Computed values

With PW91, we obtain for orthorhombic CoNiB₂ (Pmn2₁) a density of states within about 0.2 eV of the Fermi level of 0.464 states/eV per atom.

With r²SCAN, we obtain for tetragonal NaHgP (P4/nmm) a volume of 22 Å³/atom.

Calculations on corundum V2O3 (R-3c) (+1.5% biaxial strain in the (0001) plane) with GGA-PBE (remark: doubtful) yield a density of states within about 0.2 eV of the Fermi level of 0.326 states/eV per atom and a spin polarisation near the Fermi level of 49.79 %.

With r²SCAN, we obtain for orthorhombic MoAl (Cmmm) (ε = +4.5% along [100], all other strain components zero) a mean distance to the nearest neighbour of 2.732 Å, a shortest distance from Al to its first shell of neighbours of 2.732 Å and a longest distance from Al to its first shell of neighbours of 3.427 Å.

With r2SCAN+rVV10, we obtain for MgGeO2 (P4/nmm) a volume of 15 Å³/atom.

Calculations on trigonal Rb₂LiRhBr₆ (P-3m1) with GGA-PBEsol yield a density of 4.293 g/cm³, a mean distance to the nearest neighbour of 2.713 Å, a lattice constant a of 7.284 Å, a lattice constant c of 6.398 Å and a mean distance from the Br site to its 2 nearest neighbours of 2.575 Å.

Calculations on tetragonal Li₂InSb (P4/mmm) ((001) in-plane biaxial strain of +0.8%) with GGA-PBEsol (remark: doubtful: the k-mesh, or the interpolation on it, may be too coarse) yield a lattice constant c of 6.957 Å, a density of 5.201 g/cm³, a mean distance to the nearest neighbour of 2.951 Å, a shortest distance from Sb to its first shell of neighbours of 2.940 Å, a longest distance from Sb to its first shell of neighbours of 2.940 Å and a strain normal to the (001) plane of -0.573 %.

With EAM (force field), we obtain for cubic CoPtAl₂ (Fm-3m) an elastic constant C11 of 86.61 GPa, an elastic constant C12 of 133.2 GPa and an elastic constant C44 of 45.00 GPa.

With HSE06@PBE, we obtain for tetragonal Sr₂MgWO₆ a calculated band gap of 4.7 eV. When it is measured, the optical gap is 3.6 eV (at room temperature, from the onset of optical absorption).

Calculations on tetragonal BaAg₂Se₂ (I4/mmm) ((001) in-plane biaxial strain of +1%) with GGA-PBE yield a lowest optical phonon at the zone centre (negative if imaginary) of 44.91 cm⁻¹.

Calculations on a 2D slab of Hf₂VS₄Se₂ with r²SCAN yield a density of states within about 0.2 eV of the Fermi level of 0.239 states/eV per atom, a spin polarisation near the Fermi level of 76.94 % and a largest spin moment on one atom of 1.224 μB.

Calculations on monoclinic Ta₂NbCN₂ (Pm) with r²SCAN yield a volume of 12 Å³/atom.

With GGA-PBEsol, we obtain for cubic CSiO₄ (F-43m) a mean electron mass of 0.62 m_e.

Calculations on monoclinic HfTiV₂O₈ (P2) with GGA-PBEsol yield a lattice constant a of 5.378 Å, a lattice constant b of 5.390 Å, a lattice constant c of 5.494 Å, a density of 5.448 g/cm³, a mean distance to the nearest neighbour of 1.917 Å and a β of the conventional cell of 119.2 °.

With PBE+U, we obtain for orthorhombic Eu₃GeSi (Cmmm) a lattice constant a of 11.28 Å, a lattice constant b of 11.34 Å and a lattice constant c of 4.719 Å.

Calculations on rhombohedral Ti₅Pt₅Ge₃Si₂ (R3m) ((0001) in-plane biaxial strain of -1.2%) with GGA-PBEsol yield a mean electron mass of 0.54 m_e.

Calculations on Ruddlesden-Popper Sr₂HfO₄ with PET-OMAD-S (machine-learned potential) yield a lowest optical phonon at the zone centre (negative if imaginary) of 41.55 cm⁻¹.

Calculations on Sr2InNbO6 (P4/mmm) with DFT-LDA yield a calculated band gap of 0.3 eV.

Calculations on BaSnO2 (R3m) with SevenNet-0 (machine-learned potential) yield a lowest optical phonon at the zone centre (negative if imaginary) of 72.84 cm⁻¹.

With GGA-PBEsol, we obtain for B1 HfC (remark: without LO-TO splitting) a top optical phonon of 452 cm-1.

Calculations on K2TaNbO6 (P4/mmm) (+5.4% shear strain between [001] and [100]) with GGA-PBEsol yield a calculated smallest direct gap of 1.898 eV.

With GGA-PBE, we obtain for rhombohedral YFe₃ (R-3m) ((0001) in-plane biaxial strain of -2.4%) a net moment of 1.3 μB/atom. As measured, unstrained YFe3 (R-3m) has a saturation moment per atom of 1.33 μB (2 K, SQUID magnetometry).

Calculations on monoclinic VSnTe₄ (P2/m) with HSEsol yield a largest spin moment on one atom of 1.853 μB.

Calculations on Hf2Sn2S7Se (Cm) (+2% biaxial strain in the (001) plane, other dimensions held) with SevenNet-0 (machine-learned potential) yield an energy relative to the unstrained cell of 4.910 meV/atom and a mean in-plane stress, positive in tension of 1.561 GPa.

With GGA-PBEsol, we obtain for zinc-blende InSb (F-43m) (-0.8% uniaxial strain along [111]) a lattice constant a of 6.515 Å, a density of 5.684 g/cm³, a mean distance to the nearest neighbour of 2.816 Å, a shortest distance from In to its first shell of neighbours of 2.816 Å, a longest distance from In to its first shell of neighbours of 2.823 Å and a mean transverse strain of 0.209 %. Measurements on unstrained InSb (cubic, F-43m) find a = 6.479 Å and a density of 5.775 g/cm³ (300 K).

Calculations on monoclinic Si₈C₅Ge₃ (Cm) (under uniaxial strain of -2.4% in the [001] direction) with r²SCAN yield a density of states within about 0.4 eV of the Fermi level of 0.072 states/eV per atom, an energy relative to the unstrained cell of 6.336 meV/atom and a uniaxial stress, positive in tension of -6.375 GPa.

With GGA-PBE, we obtain for trigonal In₂Ga₃AuSb₆ (P3m1) an energy of formation of -0.1 eV/atom.

Calculations on orthorhombic ZrNiSi₂ (Pmn2₁) ((100) in-plane biaxial strain of -1.5%) with SevenNet-0 (machine-learned potential) yield a volume of 14 Å³/atom.

Calculations on monoclinic Ta₄Co₆RhCu (Cm) (1.5 GPa) with GGA-PBEsol yield a net moment of 0.2 μB/atom.

Calculations on orthorhombic MgSiN2 (Pna21) with AM05 yield an energy of formation of -1.3 eV/atom.

With GGA-PBE, we obtain for Fe2PBi (P-6m2) (at 7.5 GPa) (remark: doubtful) a volume of 15 Å³/atom.

With GGA-PBE, we obtain for ZrSiO4 (P-3m1) a calculated band gap of 4.0 eV. Experimentally, ZrSiO4 (amorphous) has a band gap of 6.0 eV.